{"compound": "Cu3Au-type ScPt3", "method": "DFT-r2SCAN", "formation energy [eV per atom]": -1.13, "measured": "formation enthalpy = -380 kJ/mol"}
{"compound": "HfTiNbN3", "space_group": "I4mm", "method": "PBE+rVV10L", "remark": "doubtful: it includes the strain energy of another functional's geometry", "formation energy [eV per atom]": -1.60}
{"compound": "WSiC2", "space_group": "P-4m2", "method": "DFT-r2SCAN", "formation energy [eV per atom]": 0.41}
{"compound": "SiO2", "space_group": "Cc", "method": "DFT-r2SCAN", "formation energy [eV per atom]": -3.05, "measured": "formation enthalpy = -907.4 kJ/mol, or -3.135 eV/atom (298.15 K, assessed thermochemical data)"}
{"compound": "In3W", "space_group": "Fm-3m", "method": "rSCAN", "remark": "doubtful: it includes the strain energy of another functional's geometry", "formation energy [eV per atom]": 0.92}
{"compound": "ZrWN", "space_group": "P3m1", "method": "DFT-PBEsol", "formation energy [eV per atom]": -0.76}
{"compound": "Ca2MgC3N6", "space_group": "C2/m", "method": "DFT (LDA)", "formation energy [eV per atom]": -0.97}
{"compound": "Y3CuAu2", "space_group": "P-3m1", "method": "DFT-PBE", "formation energy [eV per atom]": -0.67}
{"compound": "LaNbS4", "space_group": "C2/c", "method": "vdW-DF", "remark": "doubtful: it includes the strain energy of another functional's geometry", "formation energy [eV per atom]": -1.62}
{"compound": "shandite Rh3Sn2S2", "method": "DFT-r2SCAN", "formation energy [eV per atom]": -0.56}
{"compound": "B1 niobium carbide", "method": "PBE+SOC", "remark": "doubtful: it includes the strain energy of another functional's geometry", "formation energy [eV per atom]": -0.61, "measured": "formation enthalpy = -33.3 kcal/mol"}
{"compound": "BaAlGe", "space_group": "P-6m2", "method": "DFT-PBE", "formation energy [eV per atom]": -0.47}
{"compound": "6H-SiC", "space_group": "P63mc", "system": "started as P63mc (form 1)", "method": "DFT-PBEsol", "formation energy [eV per atom]": -0.27, "measured": "formation enthalpy = -65.2 kJ/mol (6H, 298 K)"}
{"compound": "Ta3TiC4", "space_group": "Pm-3m", "method": "PET-OMAD-S (machine-learned potential)", "formation energy [eV per atom]": -0.80}
{"compound": "CaCu2Si2", "space_group": "I4/mmm", "method": "PET-OMAD-S (machine-learned potential)", "formation energy [eV per atom]": -0.46}
{"compound": "LiIrAl2", "space_group": "Fm-3m", "method": "BLYP", "formation energy [eV per atom]": -0.84}
{"compound": "PbZnS2", "space_group": "P-4m2", "method": "RPBE", "formation energy [eV per atom]": -0.49}
{"compound": "HfZrW2N4", "space_group": "I-4m2", "method": "DFT-r2SCAN", "formation energy [eV per atom]": -0.85}
{"compound": "CaZn2P2", "space_group": "P-3m1", "method": "PET-OMat-S (machine-learned potential)", "formation energy [eV per atom]": -0.71}
{"compound": "TaSiN2", "space_group": "P3m1", "method": "MACE-MPA-0 (machine-learned potential)", "formation energy [eV per atom]": -0.73}
{"compound": "In3N2P", "space_group": "P3m1", "method": "PET-OMAD-S (machine-learned potential)", "formation energy [eV per atom]": 0.07}
{"compound": "chalcopyrite cadmium germanium phosphide", "space_group": "I-42d", "method": "PET-OMAD-S (machine-learned potential)", "formation energy [eV per atom]": -0.10, "measured": "formation enthalpy = -97.2 kJ/mol"}
{"compound": "LiBaAs", "space_group": "P6_3/mmc", "method": "DFT (LDA)", "formation energy [eV per atom]": -1.02}
{"compound": "SrCP2", "space_group": "R-3m", "method": "DFT-PBEsol", "formation energy [eV per atom]": -0.01}
{"compound": "Ti2CO", "space_group": "R-3m", "method": "MACE-MPA-0 (machine-learned potential)", "formation energy [eV per atom]": -1.88}
{"compound": "TiWCo6", "space_group": "P-6m2", "method": "DFT-r2SCAN", "formation energy [eV per atom]": -0.01}
{"compound": "HfNbC2", "space_group": "P4/mmm", "method": "DFT-PBEsol", "formation energy [eV per atom]": -0.84}
{"compound": "LiGaGe", "space_group": "F-43m", "method": "DFT (LDA)", "formation energy [eV per atom]": -0.31}
{"compound": "NaNCO", "space_group": "R3m", "method": "DFT (LDA)", "formation energy [eV per atom]": -1.07, "measured": "formation enthalpy = -405 kJ/mol, or -1.05 eV/atom (298.15 K, critically evaluated thermochemical data)"}
{"compound": "VAlNAs", "space_group": "P3m1", "method": "DFT-PBEsol", "formation energy [eV per atom]": -0.30}
{"compound": "WMoN2", "space_group": "Pmm2", "method": "DFT-PBE", "remark": "doubtful: it includes the strain energy of another functional's geometry", "formation energy [eV per atom]": -0.21}
{"compound": "Ga2AlNAs2", "space_group": "I-4m2", "method": "DFT-r2SCAN", "formation energy [eV per atom]": -0.31}